Formula; Space group; Case; Theory; Remark; Result; measured
ordered Zn₀.₇₅Hg₀.₂₅Se; Pm, no. 6; -; Stillinger-Weber (force field); -; lowest optical phonon frequency at Γ (imaginary shown as negative) 57.87 cm-1; -
ordered In₁.₅Al₀.₅O₃; R3, no. 146; -; SevenNet-0 (machine-learned potential); -; "GH 64.17 GPa; Hill-averaged Young's modulus 169.8 GPa; elastic stiffness constant C11 278.1 GPa; elastic stiffness constant C12 141.6 GPa; elastic stiffness constant C13 103.8 GPa; elastic stiffness constant C33 212.5 GPa"; -
Hf₂SnS₆; -; 2D sheet, using the Hf₂TiS₆ cell parameters; GGA-PBEsol; -; conduction band minimum below the vacuum level 5.35 eV; -
ZrSi2N4; Pm; +2% uniaxial strain along [100]; PBE0; -; calculated direct gap Eg,dir 4.176 eV; -
L10 NiFe; P4/mmm, no. 123; +3% uniaxial strain parallel to [001]; r²SCAN; -; volume 11.2 Å³/atom; unstrained NiFe (P4/mmm): volume 11.49 Å³/atom (diffraction)
hexagonal lanthanum oxide; -; -; r²SCAN; -; volume 16.4 Å³/atom; La2O3 (Ia-3): volume 18.62 Å³/atom (diffraction)
Bi₂CSe; Cm, no. 8; -; AM05; doubtful: it includes the strain energy of another functional's geometry; heat of formation 0.65 eV per atom; -
manganese aluminum (MnAl); Pm-3m, no. 221; using the MnZn cell parameters; GGA-PBE; doubtful; DOS within ~0.4 eV of EF 1.583 states/eV per atom; -
ordered W₀.₅Mo₀.₅O₃; P2₁, no. 4; -; PET-OMAD-S (machine-learned potential); -; volume 13.7 Å³/atom; -
Nb2WMo; P2/m; -3.6% biaxial strain in the (100) plane; DFT-LDA; -; "DOS within ~0.2 eV of EF 0.577 states/eV per atom; avg. Fermi velocity vF 6.827 10⁵ m/s; strain energy Es 38.61 meV per atom; average in-plane stress (σxx + σyy)/2 (tensile > 0) -11.23 GPa"; -
ZrSn₂PtSe₈; C2/m, no. 12; -; r²SCAN; -; volume 26.2 Å³/atom; -
Ga₅AlN₆; Cm, no. 8; ε = -3.6% along [010], all other strain components zero; DFT-LDA; -; calculated direct gap Eg,dir 2.225 eV; -